Computed values

| Formula | Symmetry | System | Functional | Result | experimental value |
|---|---|---|---|---|---|
| CN4Nb4Ti | C2/m, no. 12 | - | DFT-r2SCAN | average volume per atom 10.6 Å³/atom | - |
| LiBiF6 | R-3 | - | PET-OMat-S (machine-learned potential) | average volume per atom 15.1 Å³/atom | volume 13.55 Å³/atom (diffraction) |
| w-aluminum nitride | - | under biaxial strain of -1.5% in the (11-20) plane | DFT-PBE | unit cell dimension a 3.101 Å; length of lattice vector c 4.941 Å; calculated density 3.267 g cm⁻³; mean nearest-neighbour distance 1.886 Å; distance from aluminum to the closest atom in its first coordination shell 1.886 Å; distance from Al to its farthest first-shell neighbor 1.898 Å | unstrained AlN (P63mc): density 3.25 g/cm³ (ceramic); unstrained AlN (wurtzite, P63mc): a = 3.111, c = 4.978 Å (bulk macrocrystals) |
| AsGa2P | P3m1, no. 156 | cell parameters taken from In2PAs | DFT-PBE | mean nearest-neighbour distance 2.601 Å; average Ga-site bond length (4 nearest neighbors) 2.630 Å | - |
| Al2BiLaO6 | P4/mmm, no. 123 | - | DFT (LDA) | lowest zone-center optical phonon frequency (negative if imaginary) -113.1 cm⁻¹ | - |
| Ni3P8Ti4 | P-4m2, no. 115 | under biaxial strain of -0.8% in the (001) plane | PET-OMat-S (machine-learned potential) | average volume per atom 13.4 Å³/atom | - |
| Co4FeNi | P3m1, no. 156 | +1% biaxial strain in (0001), no Poisson relaxation | DFT-PBEsol | electronic density of states near the Fermi level (within about 0.2 eV) 0.916 states/eV per atom; spin polarization around the Fermi energy -57.46 %; maximum site-projected spin moment 2.352 μ_B; energy difference ΔE with respect to the unstrained lattice 3.105 meV per atom; average in-plane normal stress (+ tensile, − compressive) 5.187 GPa | - |
| N2SnTi4Zn | P-6m2, no. 187 | under biaxial strain of +1% in the (0001) plane | optB86b-vdW | electronic density of states near the Fermi level (within about 0.2 eV) 0.609 states/eV per atom; energy difference ΔE with respect to the unstrained lattice 2.005 meV per atom; average in-plane normal stress (+ tensile, − compressive) 2.458 GPa | - |
| Sn4SeS3 | Pm | - | DFT-PBEsol | directionally averaged hole effective mass (harmonic mean) 0.334 mₑ | - |
| Bi2S3Sb2Se3 | R3m, no. 160 | at a pressure of 4 GPa | PBE+D3(BJ) | average volume per atom 23.9 Å³/atom | - |
| TaMoSe4 | P-6m2 | - | rev-vdW-DF2 | average volume per atom 21.3 Å³/atom | - |
| Ba3O9SnTi2 | Cmm2, no. 35 | +1.2% axial strain in the [010] direction | RPBE | energy difference ΔE with respect to the unstrained lattice 1.464 meV per atom; σ (uniaxial, tension positive) 2.665 GPa | - |